- CaScCuS3 in No. 63: GGA-PBEsol mean atomic volume 18.3 Å³/atom
- C12H14Cl4N4O2Pt in P-1, at 4.5 GPa: r2SCAN+D3(BJ) (remark: doubtful) hole effective mass m_h* harmonically averaged over directions 4.416 m_e
- CoRu2 in No. 63, lattice fixed to that of CoNi2: r²SCAN K_0 627 GPa
- TiMnTe4 in No. 164, -1.5% (0001) biaxial strain: r2SCAN+rVV10 (remark: doubtful) mean atomic volume 27.0 Å³/atom
- Zr3TiN in Pm-3m: r²SCAN crystal density 6.120 g/cm³, mean NN distance 2.436 angstrom, lattice constant a 4.499 angstrom, average nearest-neighbor distance at the 6-coordinate N site 2.249 angstrom
- O3-NaScO2 in No. 166, under +4.5% shear between [0001] and [1-100]: DD-RSH-CAM calculated E_g (direct) 8.124 eV, median ħω of optical transitions 12.13 eV
- S in No. 154: rev-vdW-DF2 (remark: doubtful: it relaxed to a cell whose proportions differ from the given one's by over 8%) electron effective mass m* 0.59 m_e
- C38H22 in P21/c, at 0.5 GPa: DD-r2SCANH calculated band-gap energy 2.29 eV
- LaSiTe3 in No. 162: MACE-MPA-0+D3(BJ) (machine-learned potential) (remark: without LO-TO splitting) ω_max(Γ) 482 cm^-1
- ordered Mg0.5Hg0.5S in No. 15: GGA-PBEsol calculated band-gap energy 1.86 eV
- K2HfHF5 in No. 38, at 16 GPa: HSE (remark: doubtful: two programs disagree under PBEsol) optical constant n at 193 nm 1.772
- α-quartz SiO2: GGA-PBEsol (remark: doubtful: the differences between the cells may be largely numerical noise or rounding) electron effective mass m* 0.50 m_e [expt.: SiO2 (amorphous): electron mass 0.5 m_e (film, tunnelling effective mass, thermally grown thin oxide, Fowler-Nordheim tunnelling)]
- chalcopyrite-type ZnSiP2: HSE lattice constant a 5.403 angstrom, unit-cell parameter c 10.46 angstrom, crystal density 3.379 g/cm³, mean NN distance 2.285 angstrom, minimum first-shell distance around P 2.254 angstrom, first-shell P bond distance (max.) 2.380 angstrom [expt.: a = 5.4, c = 10.44 Å, density 3.39 g/cm³ (X-ray)]
- ordered Al0.125In0.375Ga0.5P0.75Sb0.25 in No. 6: GGA-PBEsol ΔE_f -0.23 eV/atom
- Ru3RhCo6 in No. 156, uniaxial [1-100] strain of +3%: HSE electron spin polarization in an energy window around E_F -11.41 %, maximum spin magnetic moment on a single atom 2.221 Bohr magnetons
- hcp Al: GGA-PBEsol elastic modulus C13 55.79 GPa, elastic modulus C33 123.5 GPa, elastic modulus C44 14.76 GPa, Poisson's ratio (Voigt–Reuss–Hill average) 0.366, polycrystalline longitudinal elastic wave velocity v_l 6.341 km s⁻¹, speed of sound (shear waves, polycrystal) 2.913 km s⁻¹ [expt.: Al (Fm-3m): Poisson's ratio 0.345 (isotropic), longitudinal speed of sound 6.35 km/s (commercial-purity 2S-O); Al (phase not stated): transverse speed of sound 3.04 km/s (298 K, orientation average)]
- TaCoPtAl in No. 216: EAM (force field) lowest Γ-point phonon frequency excluding acoustic modes (imaginary reported as negative) 115.9 cm^-1
- ordered W0.5Mo0.5S0.25Te1.75 in No. 156: rev-vdW-DF2 ΔE_f -0.20 eV/atom
- TiTaV2O6 in No. 146: WC magnetic moment per atom 0.43 μB per atom
- Sc3Sb2Te in P-3m1: HSE ΔE_f -1.21 eV/atom
- Ba2FeNi3P8 in P-4m2: HLE17 magnetic moment per atom 0.16 μB per atom
- TiCr3C2N2 in C2/m: GGA-PBEsol mean atomic volume 8.4 Å³/atom
- CaPd5AlGa in No. 65: OFR2 (remark: doubtful: it includes the strain energy of another functional's geometry) ΔE_f -0.70 eV/atom
- CsGdO2 in No. 194: MACE-MPA-0 (machine-learned potential) mean atomic volume 19.4 Å³/atom